Computed values

HSEsol+SOC run on Al3 Au5 Pd1 Zr3 (space group Imm2) finished: volume = 17.3 Å3/atom
DFT (r2SCAN) run on Al1 Na1 O6 Pb2 (space group R3) (remark: doubtful) finished: hole effective mass (harmonic mean over directions) = 3.082 m_e
DFT (r2SCAN) run on L12 Au3Cu, (110)-plane biaxial strain: -1% finished: lowest zone-centre optic mode frequency (negative when imaginary) = 76.27 1/cm
DFT (r2SCAN) run on Al1 Mo2 Rh1 (space group P4/mmm) finished: volume = 14.8 Å3/atom
optPBE-vdW run on C4 Hf1 W1 Zr2 (space group Pmmm) finished: DOS near E_F (about ±0.2 eV) = 0.335 states/eV per atom
hybrid DFT (HSE06) run on SnSi3Ge2N8 (space group Pm) finished: CBM effective mass = 0.37 m_e
DFT-PBEsol run on Ba1 O4 Y2 (space group Fd-3m), (110)-plane biaxial strain: +2.25% finished: lowest zone-centre optic mode frequency (negative when imaginary) = 101.1 1/cm, mean phonon thermal conductivity κ_ph at a temperature of 300 K = 6.888 W/(m·K), direction-averaged lattice contribution to the thermal conductivity at 300 K with every element isotopically pure = 6.900 W/(m·K); vs experimental value: unstrained Ba1 O4 Y2 (Pnma): thermal conductivity = 3.9 W/(m K) (polycrystal, 88% dense, 298 K, laser flash with Neumann-Kopp heat capacity)
PET-OMat-S (machine-learned potential) run on MnRhPtAu (space group Pmmm) finished: enthalpy of formation = -0.16 eV/atom
DFT (r2SCAN) run on Ru2 Sc3 Tl1 (space group P4/mmm) finished: crystallographic density D_x = 8.118 g cm⁻³, average nearest-neighbor distance ⟨d_NN⟩ = 2.812 Å, lattice constant a = 3.281 Å, lattice parameter c = 10.29 Å, average distance from the Tl site to its 14 nearest neighbors = 3.226 Å
r²SCAN+rVV10 run on ZrRuFeSi (space group F-43m) finished: volume = 13.8 Å3/atom
DFT (r2SCAN) run on Al1 Ta1 Zr4 (space group Amm2) finished: DOS near E_F (about ±0.4 eV) = 0.994 states/eV per atom, ω_max(Γ) of the simulation cell = 274.5 1/cm
Hartree-Fock run on CsCd2BO3BrCl (space group R3) finished: incompressibility = 26 GPa